SrSn(010) surface in Cmcm was studied in r2SCAN meta-GGA, where its surface energy equals 0.39 J m-2.
Within our DFT code (PBEsol), SiO2: α-quartz with 2 C, 1 O and 2 H added, structure 97f0a2 is found to have an energy relative to the starting structure of -0.15 eV.
K4InCl5 in I4/m was studied in HSE06 hybrid DFT, where its theoretical band gap equals 3.99 eV.
TbZrNi2Sb2 in P-4m2 was studied in r2SCAN meta-GGA (remark: 4f moments left out), where its magnetic moment equals 0.00 μ_B/atom.
In the lab, BaAu5 (P6/mmm) shows a volume of 21.23 Å³/atom (diffraction). Within DFT (PBEsol), BaAu5 in P6/mmm (compare: elements) is found to have a volume V from the PBE functional revised for solids (PBEsol) of 21.38 Å3/atom and a PBEsol formation enthalpy ΔHf at 0 K of -0.438 eV atom⁻¹.
Within LDA against the same mixture, Heusler YPd2Sb (compare: mixture) is found to have a LDA energy relative to the mixture of competing phases of 98 meV atom⁻¹.
Within the study of doping limits (r2SCAN+rVV10, against HSE06's band edges), Na2SnS3 in C2/m is found to have a VBM-referenced Fermi energy at the hole-doping limit of 0.69 eV, an n-type doping limit below the conduction band minimum of -0.10 eV and a doping limit (lesser of n-type and p-type) of -0.10 eV.
LaThAl3 in Cmcm was studied in r2SCAN meta-GGA, where its volume per atom equals 26.2 Å3/atom.
Measurements on PbF4 (I4/mmm) find a formation enthalpy of -1.952 eV/atom (single crystal, 298 K). PbF4 in I4/mmm was studied in optB86b-vdW, where its formation enthalpy equals -1.90 eV atom⁻¹.
Within r2SCAN meta-GGA, Ti3Ta2Ga2C4 in R-3m is found to have a magnetic moment of 0.00 μ_B/atom.
Within r2SCAN+rVV10, orthorhombic KNbO3(010) surface is found to have a surface energy of 1.20 J m-2.
Within r2SCAN meta-GGA, GdLu2Cd3 in Cmmm is found to have a magnetic moment of 1.32 μ_B/atom.
Within our DFT code (r2SCAN), Ge, doped with 10^20.07 cm⁻³ Ga, grown at 700 °C (remark: in holes, at the solubility limit) is found to have a common logarithm of the doping limit per cubic centimetre of 20.82.
LaDySi(101) surface in Pnma was studied in r2SCAN meta-GGA, where its surface energy equals 0.98 J m-2.
Within r2SCAN+rVV10, CsC2(0001) surface in P6_3/mmc is found to have a WF of 2.04 eV.
Within our DFT code (LDA), Sn impurity in strained Si(001) under Cl (ε = +3.5%, Δμ_Cl = −0.45 eV) is found to have a surface formation energy of 0.781 J m-2, an averaged surface stress of 0.340 N/m, a margin to a phase boundary of 0.41 eV and a segregation energy ΔE_seg of -0.109 eV.
Within VASP (PBEsol, Makov-Payne), oxygen in Al12Ga36N48 is found to have a (+1/−1) charge transition level (CTL) depth of -0.708 eV and a U value of the defect of 1.49 eV.
Within r2SCAN meta-GGA, Pd2ZrAl in P6_3/mmc is found to have a volume per atom of 17.1 Å3/atom.
KIr2Sb2(001) surface in I4/mmm was studied in r2SCAN meta-GGA, where its surface energy equals 0.27 J m-2.
hexagonal ZrRuP(11-21) surface was studied in RPBE (remark: on the ZrP side of (11−21), nearest to Zr), where its DFT-RPBE energy of side-by-side N2 dissociation products equals -1.12 eV.
SiC: 4H-SiC with 3 C added, in charge state +1, structure 6a2785 was studied in our DFT code (PBEsol), where its energy relative to the starting structure equals -0.36 eV.
Within DFT (PBEsol), the C-polar (111) surface of zinc-blende SiC at −1% applied strain with CN at two-thirds of the sites and antimony at the rest (remark: counted from the hydrogen-terminated face) is found to have a surface stress change of -8.06 N/m.
Within VASP (PBEsol), BAs grown at 900 °C with anion share 0.2, incorporating 40% BP and 10^19.7 beryllium atoms per cm³ is found to have a log10 p (cm^-3) of 19.70, an acceptor ionization energy of 0.0556 eV, a solid solubility as log10(atoms/cm³) of 19.66 and a dopant supersaturation of 0.0183 eV.
ZnTe doped to 10^20.7 cm⁻³ with sodium, grown at 1000 °C in 10^−1 bar of hydrogen with the anion chemical potential a fraction 1 of the way from the anion-poor to the anion-rich limit, and subsequently annealed at 500 °C was studied in VASP (PBEsol with hybrid band edges), where its log10 p (cm^-3) equals 18.29 and its acceptor ionization energy equals 0.0447 eV.